First-principles data

Formula, Symmetry, System, Method, Remark, Result, measured
Ba3P4, Fdd2, -, DFT (PBE), -, mean atomic volume 30.8 Å³ per atom, volume = 29.74 Å³/atom (diffraction)
LaAgO2, P63/mmc, at 20 GPa, DFT (PBE), -, unit cell dimension a 3.604 Å; unit-cell parameter c 11.97 Å; ρ 6.877 g/cm^3; mean nearest-neighbor separation 2.052 Å; smallest first-neighbour distance of lanthanum 2.322 Å; maximum first-shell bond length around lanthanum 2.322 Å, -
GeSiN2O, Cm, +3% strain applied along the [010] axis, DFT (PBE), -, hole conductivity effective mass (directional harmonic mean) 2.323 m_e; axial stress under uniaxial loading (tensile positive) 6.441 GPa, -
ordered Ga0.5Al0.5Bi, P-4m2, +2% strain applied along the [001] axis, DFT (PBE), -, energy relative to the unstrained structure 1.454 meV atom⁻¹; axial stress under uniaxial loading (tensile positive) 0.654 GPa, -
ordered Cd0.75Zn0.25S, Cm, +1.2% strain applied along the [100] axis, DFT (r2SCAN), -, mean atomic volume 24.0 Å³ per atom, -
ordered Ge0.5Si0.5PCl, Pmm2, -, DFT (LDA), -, density of states within about 0.2 eV of the Fermi energy 0.333 states/eV per atom, -
LiO8, C2/m, under biaxial strain of +2% in the (001) plane, rev-vdW-DF2, -, "density of states within about 0.2 eV of the Fermi energy 0.407 states/eV per atom; energy relative to the unstrained structure 2.583 meV atom⁻¹; average in-plane normal stress (+ tensile, − compressive) 1.793 GPa", -
AgFeAsCl, R3m, -, MACE-MPA-0 (machine-learned potential), not the ground state; doubtful: it relaxed to a cell whose proportions differ from the given one's by over 8%, enthalpy of formation -0.10 eV per atom, -
tantalum pentoxide (Ta2O5), C2/m, -, HSE06@PBE, -, theoretical electronic band gap 3.91 eV, Ta2O5 (phase not stated): band gap = 3.9 eV
ordered Ge0.875Si0.125, P3m1, -, DFT (PBEsol), -, unit cell dimension a 3.987 Å; unit-cell parameter c 13.10 Å; ρ 4.941 g/cm^3; mean nearest-neighbor separation 2.441 Å, -
Fe5Ni3, C2, -3% strain applied along the [010] axis, PET-OMat-S (machine-learned potential), -, mean atomic volume 11.3 Å³ per atom, -
Y6CoBr10, P-1, -2% strain applied along the [100] axis, PET-OMat-S (machine-learned potential), -, energy relative to the unstrained structure 1.702 meV atom⁻¹; axial stress under uniaxial loading (tensile positive) -0.813 GPa, -
CoAuSn8, C222, -, DFT (PBE), -, density of states within about 0.2 eV of the Fermi energy 0.381 states/eV per atom, -
Ge3As4, P63/m, -, DFT (PBEsol), -, ρ 4.669 g/cm^3; mean nearest-neighbor separation 2.471 Å; unit cell dimension a 10.27 Å; unit-cell parameter c 4.029 Å; average As-site bond length (3 nearest neighbors) 2.486 Å, -
V2SnO6, R3m, -, DFT (r2SCAN), -, maximum spin magnetic moment on a single atom 0.000 μB, -
Co2IrAg, Pmm2, -, DFT (LDA), -, density of states within about 0.2 eV of the Fermi energy 1.177 states/eV per atom; average v_F 2.295 10⁵ m/s; near-E_F spin polarization -36.55 %; maximum spin magnetic moment on a single atom 1.731 μB, -
Tl3AsS3, R3m, -, DFT (PBE), -, electron effective mass m* 0.33 m_e, -
Ge3STe2, I4/mmm, -, DFT (PBEsol), -, mean atomic volume 23.6 Å³ per atom, -
ordered W0.75Mo0.25Se1.5Te0.5, P3m1, under biaxial strain of -1.5% in the (0001) plane, GLLB-SC, -, theoretical direct band gap 1.588 eV, -
ZrVS4, P-6m2, -, vdW-DF, -, maximum spin magnetic moment on a single atom 1.144 μB, -
LuCu2In, Fm-3m, constrained to the LuAu2In lattice, DFT (PBEsol), -, density of states within about 0.2 eV of the Fermi energy 0.424 states/eV per atom; average v_F 7.227 10⁵ m/s, -
Ni2NCl, P-4m2, -, DFT (LDA), -, lowest ω_opt(Γ) (< 0 if imaginary) 140.1 cm^-1, -
VFe2Sn, I4/mmm, under biaxial strain of +0.5% in the (100) plane, DFT (PBE), -, unit-cell parameter c 5.888 Å; ρ 8.504 g/cm^3; mean nearest-neighbor separation 2.604 Å; smallest first-neighbour distance of vanadium 2.603 Å; maximum first-shell bond length around vanadium 3.055 Å; out-of-plane strain ε_⊥ for the (100) orientation -0.387 %, -
HfZr2In, Fm-3m, -, DFT (PBE), -, ρ 8.889 g/cm^3; mean nearest-neighbor separation 3.067 Å; unit cell dimension a 7.084 Å; average In-site bond length (8 nearest neighbors) 3.067 Å, -